First-principles data

Task: estimate the HSE06 hybrid DFT result for Hf2ZrNiPd3As4 (#8).
Answer: average volume per atom 19 Å³ per atom

Q: What does SCAN+rVV10 give for KNbO3 (potassium niobium oxide) (#221)?
A: The average volume per atom is 13 Å³ per atom.
In the lab, KNbO3 (P4mm) shows a volume of 12.98 Å³/atom (diffraction).

Task: estimate the r2SCAN meta-GGA result for BaSiS3 (#12).
Answer: average volume per atom 25 Å³ per atom

Task: estimate the GGA-PBEsol result for CsRu2P2 (cesium ruthenium phosphide) (#139).
Answer: average volume per atom 22 Å³ per atom

Q: What does MACE-MPA-0 (machine-learned potential) give for LaBi3In4O12 (lanthanum bismuth indium oxide) (#6)?
A: The average volume per atom is 14 Å³ per atom.

Task: estimate the r2SCAN meta-GGA result for KYSiSe4 (P21).
Answer: average volume per atom 28 Å³ per atom

Task: estimate the PET-OMat-S (machine-learned potential) result for the Lu-Ru-Ni compound Lu3Ru2Ni (#123).
Answer: average volume per atom 18 Å³ per atom

Q: What does r2SCAN+rVV10 give for Cd2SnO4 (cadmium tin oxide) (#12)?
A: The average volume per atom is 13 Å³ per atom.
Measurements on Cd2SnO4 (Pbam) find a volume of 12.51 Å³/atom (diffraction).

Q: What does SevenNet-0 (machine-learned potential) give for Sc3Ru2Cu (P4/mmm)?
A: The average volume per atom is 17 Å³ per atom.

Task: estimate the MACE-MPA-0 (machine-learned potential) result for ordered SrSe0.8Te0.2 (#87).
Answer: average volume per atom 33 Å³ per atom

Q: What does PET-OMAD-S (machine-learned potential) give for HfZrTi2As2 (Cmcm)?
A: The average volume per atom is 17 Å³ per atom.

Q: What does SevenNet-l3i5 (machine-learned potential) give for Mn (#223)?
A: The average volume per atom is 11 Å³ per atom.
As measured, Mn (I-43m) has a volume of 12.21 Å³/atom (298 K, diffraction).

Q: What does MACE-MPA-0 (machine-learned potential) give for Sn2SiGeO8 (#5)?
A: The average volume per atom is 18 Å³ per atom.

Task: estimate the r2SCAN+SOC result for BaPt2Cu3 (P6/mmm).
Answer: average volume per atom 18 Å³ per atom

Task: estimate the r2SCAN meta-GGA result for L10 FeNi (P4/mmm).
Answer: average volume per atom 11 Å³ per atom
Measurements on it find a volume of 11.49 Å³/atom (diffraction).

Q: What does PET-OMat-S (machine-learned potential) give for the Au-Sn compound Au4Sn (#87)?
A: The average volume per atom is 19 Å³ per atom.

Q: What does GGA-PBEsol give for double perovskite Ca2ScOsO6 (remark: not the ground state)?
A: The average volume per atom is 12 Å³ per atom.

Q: What does r2SCAN meta-GGA give for YbScBi4O8I2 (#139)?
A: The average volume per atom is 18 Å³ per atom.

Task: estimate the r2SCAN+D3(BJ) result for AuN2Te (#2).
Answer: average volume per atom 26 Å³ per atom

Q: What does GGA-PBEsol give for BaInP (barium indium phosphide) (#62)?
A: The average volume per atom is 29 Å³ per atom.

Q: What does rVV10 give for Sn3Cl8 (P21/c)?
A: The average volume per atom is 27 Å³ per atom.

Q: What does rigid-ion Morse (force field) give for Ba2SrO3 (barium strontium oxide) (#71)?
A: The average volume per atom is 20 Å³ per atom.

Q: What does MACE-MPA-0+D3(BJ) (machine-learned potential) give for AsSe2 (#12)?
A: The average volume per atom is 26 Å³ per atom.

Task: estimate the r2SCAN-L result for La2Cu3ZnSn4 (P-4m2).
Answer: average volume per atom 22 Å³ per atom

Q: What does HSE06 hybrid DFT give for the Fe-Ir-Al-Sn compound Fe12Ir2AlSn (#10)?
A: The average volume per atom is 13 Å³ per atom.

Q: What does r2SCAN meta-GGA give for the Zr-Au-In compound ZrAuIn2 (#123)?
A: The average volume per atom is 21 Å³ per atom.

Q: What does GGA-PBEsol give for stannite CuZn2InS4 (I-42m)?
A: The average volume per atom is 20 Å³ per atom.

Q: What does r2SCAN meta-GGA give for Na2AgAuPb2Se4 (#2)?
A: The average volume per atom is 28 Å³ per atom.

Q: What does GGA-PBEsol give for Zn12Si5GeO24 (P1)?
A: The average volume per atom is 13 Å³ per atom.

Q: What does r2SCAN meta-GGA give for the Sr-In-Bi compound SrIn2Bi (#59)?
A: The average volume per atom is 32 Å³ per atom.

Q: What does SevenNet-l3i5 (machine-learned potential) give for PdAgSb4 (P4/mmm)?
A: The average volume per atom is 26 Å³ per atom.

Task: estimate the GGA-PBEsol result for the Ti-Zn-Al compound Ti6ZnAl (#200).
Answer: average volume per atom 16 Å³ per atom